compound  symmetry  measured  theory  mean atomic volume [Å3/atom]
rock-salt VC  -  volume = 9.14 Å³/atom (diffraction)  LDA  8.6
hexagonal BaPt5  P6/mmm  -  PBE  19.7